Simulation summary

LDA+U run on poitevinite (H2CuSO5), nanosheet, 1-layer slab finished: largest local spin magnetic moment μ_spin = 0.674 Bohr magnetons
vdW-DF run on manganese phosphorus trisulfide [C2/m] finished: largest local spin magnetic moment μ_spin = 4.366 Bohr magnetons; vs measured: ordered moment 4.43 μB (for Mn, by neutron diffraction)
DFT (r2SCAN) run on CaMnO3 [Pnma] (remark: not the ground state) finished: largest local spin magnetic moment μ_spin = 2.831 Bohr magnetons; vs measured: ordered moment 2.6 μB (for Mn)
hybrid DFT (HSE06) run on CuSnO2, sheet finished: largest local spin magnetic moment μ_spin = 0.679 Bohr magnetons
DFT (PBE) run on RuMnO4(0 1 0) [Cmmm], slab thickness = 12.8 Å (remark: doubtful) finished: largest local spin magnetic moment μ_spin = 3.003 Bohr magnetons
DFT-LDA run on Cd5ZnSSe5 [P3m1], neutral Cd vacancy (site 3 of 5), 36-atom cell finished: largest local spin magnetic moment μ_spin = 0.000 Bohr magnetons
LDA+U run on Rb3Cr2Cl9 [P63/mmc] finished: largest local spin magnetic moment μ_spin = 2.769 Bohr magnetons
DFT (PBE) run on TiSiC2 [P63mc], neutral missing Ti atom (V_Ti), 32-atom supercell (remark: doubtful) finished: largest local spin magnetic moment μ_spin = 0.242 Bohr magnetons
rVV10+U run on CaCoSi2O6 [C2/c] finished: largest local spin magnetic moment μ_spin = 2.766 Bohr magnetons; vs measured: ordered moment 3.3 μB (for Co, neutron powder diffraction)
DFT (r2SCAN) run on ScBiAl2O6 [R3], neutral missing Sc atom (V_Sc), 40-atom supercell finished: largest local spin magnetic moment μ_spin = 0.234 Bohr magnetons
rev-vdW-DF2 run on MnBi2S2Te2 [R3m], nanosheet, 1-layer slab finished: largest local spin magnetic moment μ_spin = 4.186 Bohr magnetons
DFT (PBE) run on PbTiO3 [Cmm2], In substituting for Pb, under +1% of biaxial strain in the (110) plane, 25% In (remark: doubtful) finished: largest local spin magnetic moment μ_spin = 0.387 Bohr magnetons